{"formula": "Ba2SrBi2", "sg": "P-3m1", "xc": "r2SCAN", "remark": "doubtful", "average electron effective mass [m₀]": 0.14}
{"formula": "tetragonal MgNbCo2", "sg": "P4/mmm", "case": "(110) facet, 8.6 Å film", "xc": "r2SCAN", "remark": "doubtful", "work function [eV]": 4.2}
{"formula": "Mg2Rh3Ge2", "sg": "R-3m", "case": "neutral Mg-on-Ge antisite, 28-atom cell, from the pure elements", "xc": "r2SCAN", "formation enthalpy [eV]": 0.6}
{"formula": "rhombohedral Hf8C5N3", "sg": "R-3m", "case": "neutral vacancy on the N sublattice (VN), 32-atom cell, from the pure elements", "xc": "PBEsol", "formation enthalpy [eV]": 3.6}
{"formula": "tetragonal RuAl2", "sg": "I4/mmm", "xc": "HISS", "calculated maximum bandgap in the neighbourhood of the Fermi energy [eV]": 0.754, "calculated E_LUMO − E_HOMO [eV]": 0.754, "experimental value": "RuAl2 (Fddd): band gap = 0.3 eV (polycrystal, 95% dense, Arrhenius fit of resistivity above 500 K)"}
{"formula": "rhombohedral LaIr2PdAl4", "sg": "R-3m", "case": "(10-10) facet, 3.7 Å film", "xc": "HSE06", "calculated band gap [eV]": 0.0}
{"formula": "RhPt2Ga2", "sg": "P-3m1", "case": "neutral Ga-on-Pt antisite, 45-atom cell", "xc": "PBEsol", "density of electronic states g(E) within roughly 0.4 eV on either side of the Fermi level [states/eV per atom]": 0.251}
{"formula": "tetragonal Hf2Ti2CN3", "sg": "P4/mmm", "case": "B at the C position (BC), 1 in 4", "xc": "r2SCAN", "substitution energy E_sub [eV]": 0.7}
{"formula": "tetragonal PdIn2", "sg": "I4/mcm", "case": "neutral Pd self-interstitial (Pd_{i}), 24-atom cell", "xc": "MS1", "density of electronic states g(E) within roughly 0.4 eV on either side of the Fermi level [states/eV per atom]": 0.400}
{"formula": "orthorhombic ZrSnS3Se", "sg": "Pmn21", "case": "two-dimensional (2D) nanosheet, 5 layers", "xc": "LDA", "remark": "doubtful", "conduction band minimum below the vacuum level [eV]": 6.4}
{"formula": "orthorhombic ordered Hg0.25Cd0.75S", "sg": "Amm2", "xc": "r2SCAN", "shear modulus (VRH average) [GPa]": 16.38, "Young's modulus E in the Hill approximation [GPa]": 45.07, "Voigt-Reuss-Hill Poisson ratio ν_VRH": 0.376, "vL (polycrystal) [km/s]": 3.901, "S-wave velocity of the polycrystalline material [km/s]": 1.740, "elastic Debye temperature θD [K]": 198.4}
{"formula": "tetragonal Au2Zn2In", "sg": "P4/mbm", "case": "neutral vacancy on the In sublattice (VIn), 30-atom cell", "xc": "LDA", "density of electronic states g(E) within roughly 0.4 eV on either side of the Fermi level [states/eV per atom]": 0.290}